Simulation summary

| Formula | Space group | Case | measured | Method | Volume [Å3/atom] |
|---|---|---|---|---|---|
| YCoGa2 | Cmcm | - | - | HSE06 hybrid DFT | 17 |
| rock-salt ScS | - | under uniaxial strain of -1.5% in the [001] direction | unstrained ScS (Fm-3m): volume = 17.23 Å³/atom (diffraction) | r2SCAN meta-GGA | 17 |